formula, space group, case, experiment, functional, result
Sc2SeS2, Fdd2, -, -, DFT-PBEsol, maximum zone-centre vibrational frequency of the computational cell 341.6 cm^-1; mixing energy relative to Sc2S3 and Sc2Se3 in the Fddd structure 6.438 meV/atom; mh* (harmonic average over directions) 0.376 m_e
TiMoSi, Ima2, -, -, DFT-r2SCAN, density ρ 6.434 g/cm³; mean nearest-neighbor separation 2.529 Å; length of lattice vector a 4.949 Å; unit cell dimension b 6.019 Å; cell parameter along the c axis 5.958 Å; average distance from Ti to its 15 nearest neighbors 2.938 Å
Li3As, P63/mmc, -, volume 16.27 Å³/atom (diffraction), DFT-r2SCAN, cell volume per atom 16.1 Å³ per atom
InAl4SbAs4, R3m, (11-20) in-plane biaxial strain of +0.5%, -, DFT-HSE06, lowest optical phonon frequency at Γ (imaginary shown as negative) 40.53 cm^-1
Hf3VC4, Pm-3m, -, -, PBEsol+DMFT, largest persistent d-electron local moment in the paramagnet 0.188 Bohr magnetons; max. d-shell μ_inst 1.758 Bohr magnetons; effective mass enhancement 1.111
orthorhombic OsB2, Pmmn, (001) in-plane biaxial strain of -1%, "unstrained OsB2 (Pmmn): band gap 0 eV (a metal, no gap)", DFT-HSE06, theoretical Eg 0.00 eV
MgZnO2, Pmn21, -, -, r²SCAN+D4, cell volume per atom 12.2 Å³ per atom
Cu2Al3, P-3m1, -, -, DFT-HSE06, enthalpy of formation -0.17 eV atom⁻¹
Zr2Ru3PtSi3, Amm2, -, -, HSE12, electronic DOS in a window of about ±0.2 eV centered on the Fermi energy 0.348 states/eV per atom
Y2ZnIn, Fm-3m, (110) in-plane biaxial strain of +0.5%, -, DFT-r2SCAN, density ρ 5.970 g/cm³; mean nearest-neighbor separation 3.177 Å; shortest Y–neighbor distance in the first coordination shell 3.176 Å; longest Y bond length in the first coordination shell 3.196 Å; lattice strain perpendicular to the (110) planes -0.288 %
Ca2NiPt3, R-3m, -, -, DFT-PBEsol, cell volume per atom 17.3 Å³ per atom
CsBa2TlI6, R3, -, -, DFT-PBEsol, lowest optical phonon frequency at Γ (imaginary shown as negative) 21.36 cm^-1; average ε∞ 3.513; long-wavelength index of refraction (isotropic average) 1.874; ne − no -0.023